Computed values

Within HSE06@PBE, ferruccite (sodium fluoroborate) (sheared by +1.2% between the [010] and [001] axes) is found to have a calculated band gap of 10.28 eV. Within WC, SiC (silicon carbide) (P-6m2) is found to have a density of states within about 0.2 eV of the Fermi level of 0.291 states/eV per atom and a mean Fermi velocity of 10.67 10⁵ m/s. Within r2SCAN, NbMo2 (P-3m1) (+1.2% (0001) biaxial strain) is found to have a volume of 16.5 Å³/atom. Within PBE0@PBE, W4Se7Te (P3m1) (-3% (0001) biaxial strain) is found to have a calculated smallest direct gap of 2.226 eV. TaNbAs2P2 (Cm) ([001] axis strained uniaxially by +3%) was studied in PBEsol, where its energy relative to the unstrained cell equals 10.29 meV/atom and its uniaxial stress, positive in tension equals 6.608 GPa. Within r2SCAN, Rb3FeCo2F9 (P63/mmc) is found to have a net moment of 0.40 μB/atom. Within LDA, Sc2Ge2Te5 (P-3m1) is found to have a calculated smallest direct gap of 0.765 eV. Within LDA, ScGaN2 (P-3m1) (remark: doubtful: it includes the strain energy of another functional's geometry) is found to have an energy of formation of -1.52 eV/atom. HfFe6Ge6 (P6/mmm) (no spin) was studied in PBEsol, where its energy relative to the ferromagnetic start equals 138.0 meV per Fe atom. TiNbW2Co8 (P3m1) (+1.5% biaxial strain in the (11-20) plane) was studied in PBEsol, where its lattice constant a equals 4.685 Å, its lattice constant c equals 7.671 Å, its density equals 11.31 g/cm³, its mean distance to the nearest neighbour equals 2.430 Å, its shortest distance from Ti to its first shell of neighbours equals 2.701 Å and its longest distance from Ti to its first shell of neighbours equals 2.895 Å. In2NSb (P3m1) was studied in WC (remark: doubtful), where its density of states within about 0.2 eV of the Fermi level equals 0.282 states/eV per atom and its mean Fermi velocity equals 7.672 10⁵ m/s. Within PET-OMAD-S (machine-learned potential), Nb3AsP2 (Cm) (Cm order with 25% unlike pairs) is found to have an energy relative to the Cm order with 42% unlike pairs of -4.008 meV/atom. SrCaNb2O6 (P4/mmm) was studied in PBE, where its volume equals 13.2 Å³/atom. Within PET-OMAD-S (machine-learned potential), Hf2TiNb3N6 (P3m1) is found to have an elastic constant C44 of 200.6 GPa, a Poisson's ratio (Hill average) of 0.272, a longitudinal speed of sound in a polycrystal of 6.907 km/s, a transverse speed of sound in a polycrystal of 3.868 km/s and an elastic Debye temperature of 583.5 K. Within PBEsol, HgIn (R-3m) (+1.2% (0001) biaxial strain) (remark: doubtful) is found to have an energy relative to the unstrained cell of 1.544 meV/atom. Within PBE, SnSi3C4 (P-43m) ([111] axis strained uniaxially by +1%) is found to have an energy relative to the unstrained cell of 1.497 meV/atom and a uniaxial stress, positive in tension of 4.109 GPa. Within LDA, Hf3SSe5 (R3) (-1% (0001) biaxial strain) is found to have a calculated band gap of 0.30 eV. AgCuAl2 (P-6m2) (+1% biaxial strain in the (10-10) plane) was studied in EAM (force field), where its volume equals 15.8 Å³/atom. Cd4SeSTe2 (Pm) (-2.4% (001) biaxial strain) was studied in r2SCAN, where its energy relative to the unstrained cell equals 8.034 meV/atom and its mean in-plane stress, positive in tension equals -1.590 GPa. Hf2SnO6 (P-3m1) was studied in r2SCAN, where its hole mass (harmonic mean over directions) equals 0.966 m_e. Within PET-MAD-S 1.6 (machine-learned potential), Ba3Al3SiGe2 (R32) (+1.5% (0001) biaxial strain) is found to have an energy relative to the unstrained cell of 4.958 meV/atom and a mean in-plane stress, positive in tension of 1.780 GPa. Within LDA, MoWTe4 (P-6m2) (remark: doubtful) is found to have a hole mass (harmonic mean over directions) of 1.203 m_e. ilmenite-type ZnGeO3 (R-3) was studied in rigid-ion Morse (force field), where its volume equals 9.7 Å³/atom. cubic perovskite BaMoO3 (-1% (110) biaxial strain) was studied in vdW-DF-C09, where its volume equals 12.9 Å³/atom. Within MACE-MPA-0 (machine-learned potential), Pb2NbSnO6 (Fm-3m) is found to have a volume of 14.0 Å³/atom. Within PW91, Ge3Si3N8 (P-6) is found to have a calculated smallest direct gap of 3.287 eV. Within PBE, PbClBr (P4/nmm) is found to have a calculated band gap of 2.72 eV. Within PBE, Ni3S2 (R32) (+3% biaxial strain in the (0001) plane) is found to have a volume of 14.1 Å³/atom. When unstrained Ni3S2 (R32) is measured, the volume is 13.50 Å³/atom (diffraction). Within GFN1-xTB (tight binding), Cu4ClI3 (Cm) (under an applied pressure of 2 GPa) is found to have a volume of 26.5 Å³/atom. Within PBE+D3(BJ), NiNb2S5 (Cmcm) is found to have a lattice constant a of 3.351 Å, a lattice constant b of 11.88 Å, a lattice constant c of 15.03 Å, a density of 4.494 g/cm³, a mean distance to the nearest neighbour of 2.333 Å and a shortest distance from Nb to its first shell of neighbours of 2.435 Å. Lu3ZrN4 (Pm-3m) was studied in PET-OMAD-S (machine-learned potential) (remark: without LO-TO splitting), where its top optical phonon equals 488 cm-1. MgMn6Ga6 (P6/mmm) was studied in MACE-MPA-0 (machine-learned potential) (remark: without LO-TO splitting), where its top optical phonon equals 245 cm-1.